Computed values

Within VASP (PBEsol with hybrid band edges), Na-doped SnS (10^18.2 cm⁻³) grown at 275 °C with an anion share of 1 is found to have a log10 of the holes per cm³ of 18.33, a log10 of the solubility per cm³ of 19.61 and a supersaturation of -0.310 eV.
Within r2SCAN, Cd1 K2 O4 Si1 (I-4, tetragonal) is found to have a volume of 15.8 Å³/atom.
When Os1 Si1 (P213) is measured, the volume is 13.22 Å³/atom (diffraction). Within r2SCAN, Os1 Si1 (Pm-3m, cubic) is found to have a volume of 12.7 Å³/atom.
Within r2SCAN, CsBa2NbO5 (I4/mcm) is found to have a density of 5.41 g/cm³, an energy above competing phases of 100 meV/atom and a cohesive energy of 5.59 eV/atom.
The (0001) surface of BaLa4Y5 (P-6m2) (another cut) was studied in PBE, where its surface energy equals 0.53 J/m2.
Within VASP (PBEsol with hybrid band edges), a crystal of silicon grown at 850 °C with boron impurities at a density of 10^19.45 cm⁻³ (remark: an upper limit) is found to have a log10 of the compensating charge per cm³ of 12.
TlInO2Cl2 (P2/c) was studied in HSE06, where its theoretical least direct gap equals 2.68 eV.
Within r2SCAN, Dy1 Ga4 Ti2 (I4/mmm, tetragonal) is found to have an energy of formation of -0.61 eV/atom.
Cu4 H1 La1 Y1 (P-6m2, hexagonal) was studied in r2SCAN, where its density equals 6.71 g/cm³, its cohesive energy equals 3.92 eV/atom and its states at Fermi level equals 0.567 per eV per atom.
Within r2SCAN, N2 Ti1 V1 (R-3m, rhombohedral) is found to have a net moment of 0.00 μB/atom.
Within VASP (PBEsol, Makov-Payne), AlGaN:Si (Al content 88%, Si concentration 10^17.7 cm⁻³, T_growth = 1300 °C, Δμ(N) = −1 eV) is found to have a log10 of the free electrons per cm³ of 17.49, a log10 of the fixed negative charges per cm³ of 16.7 and a supersaturation of the donor of -0.826 eV.
Within r2SCAN, Al1 N2 Ta1 (P63/mmc, hexagonal) is found to have a net moment of 0.00 μB/atom.
Within r2SCAN+rVV10, Ca1 I6 K4 (R-3c, rhombohedral) is found to have a hole self-trapping energy of 0.68 eV and a depth of the self-trapped hole's level of 1.86 eV.
Y2Co2Ga (Immm) was studied in r2SCAN, where its largest atomic moment equals 1.53 μB, its magnetisation equals 0.29 T, its size of the spin polarisation at Fermi level equals 21 % and its lead of parallel spins over the best other order equals 53 meV per magnetic atom.
Within r2SCAN, Pb4PtZr3O12 (R3c) is found to have a volume of 13.9 Å³/atom.
Within r2SCAN, cubic CsLiMoO4 is found to have an energy of formation of -2.32 eV/atom.